r2SCAN meta-GGA predicts that the (11-20) surface of GaBNP [P3m1] (6.4 Å film) has a surface energy of 1.09 J/m2.
HSE06 hybrid DFT gives Ca2CuO2Cl2(100) [I4/mmm] (film 3.8 angstroms in thickness) a computed band gap of 0.00 eV. In experiments on bulk Ca2CuO2Cl2 (I4/mmm), the optical gap is 2.04 eV (charge-transfer peak in steady-state reflectivity at room temperature).
HSE06 hybrid DFT gives Au2Ag8In(001) [C2/m] (film 18.7 angstroms in thickness) a computed band gap of 0.00 eV.
DFT-LDA gives tellurium at the lutetium position in M'-LuTaO4 (substituted fraction x = 1/4) (remark: doubtful) a net spin moment of the cell of 0.099 μB and a largest spin moment on one atom of 0.024 μB.
PET-OMat-S (machine-learned potential) predicts that Rh3Co2Al5 [P2/m] has a volume of 12.8 Å³/atom.
DFT (PBEsol) predicts that gold at the iron position (site 1 of 2) in Fe3Ni [I4/mmm] (substituted fraction x = 1/27) (remark: doubtful) has a net spin moment of the cell of 68.51 μB.
HSE12 predicts that Y2ScGaC2O2 [P2/m] has a computed band gap of 1.42 eV.
MACE-MPA-0 (machine-learned potential) predicts that YFe4Sn6 [I-42m] has a formation energy of -0.15 eV/atom.
r2SCAN meta-GGA predicts that InGa4Sb5 [I-4] has a volume of 30.0 Å³/atom.
SOGGA predicts that the (110) surface of La2YNi [P4mm] (4.9 Å film) has a work function of 2.65 eV.
PBEsol+DMFT predicts that gallium at the germanium position in Cr3Ge [Pm-3n] (dopant: Ga, 25%) has a largest lasting moment of a d shell in the paramagnet of 0.201 μB and a largest instantaneous moment of a d shell of 1.969 μB.
HSE06 hybrid DFT gives a neutral Cl interstitial in Cs4ClI3 [Cmmm] (32-atom cell) a computed widest gap near the Fermi level of 3.335 eV, a computed gap between filled and empty levels of 1.479 eV, a net spin moment of the cell of 1 μB and a largest spin moment on one atom of 0.431 μB.